Calculated properties

r²SCAN run on hexagonal VN [P-62m] finished: calculated density = 5.868 g cm⁻³, average nearest-neighbor distance ⟨d_NN⟩ = 1.920 Å, length of lattice vector a = 4.885 Å, unit-cell parameter c = 2.668 Å, mean radius of the first coordination shell around the vanadium site = 1.993 Å [measured: VN (Fm-3m): density = 6.1 g/cm³ (given as specific gravity)]
PBEsol run on SnC [P42/mnm], -0.5% uniaxial strain along [001] finished: computed minimum vertical band gap = 1.073 eV
r²SCAN run on monoclinic CdPbC₄N₄S₄ [C2] (remark: doubtful: it relaxed to a cell whose proportions differ from the given one's by over 8%) finished: E_f = 0.04 eV/atom
mBEEF run on orthorhombic Mo₂Ru₂CN [Imm2] finished: D(E) averaged from about 0.2 eV below to about 0.2 eV above E_F = 0.650 states/eV per atom
PET-OMat-S (machine-learned potential) run on tetragonal Pd₄GeSi [P4/mmm] finished: lowest zone-centre optic mode frequency (negative when imaginary) = 102.4 cm⁻¹
PET-OMat-S (machine-learned potential) run on VWCuPt [Pmmm] finished: E_f = -0.07 eV/atom
HSE06 run on tetragonal YAlIn₂N₄ [P-42m] finished: computed band-gap energy = 1.78 eV
CAM-B3LYP run on tetragonal InGa₂AlSb₄ [P-42m], biaxially strained by +1% in the (001) plane finished: computed band-gap energy = 2.69 eV
PET-OMat-S (machine-learned potential) run on tetragonal Ca₂LaNi [P4mm] (remark: without LO-TO splitting) finished: highest optical phonon frequency at Γ = 168 cm⁻¹
rVV10 run on monoclinic In₂PbGeTe₂ [Cm], biaxially strained by +2% in the (001) plane finished: longest Ge bond length in the first coordination shell = 2.791 Å, (001) out-of-plane strain = -1.346 %
PBEsol run on orthorhombic MoTe₂ [Pnnm] finished: average volume per atom = 23.1 Å³ per atom [measured: MoTe2 (P63/mmc): volume = 24.96 Å³/atom (diffraction)]
r²SCAN run on orthorhombic SnGe₂Pb₂ [Imm2] finished: average volume per atom = 32.5 Å³ per atom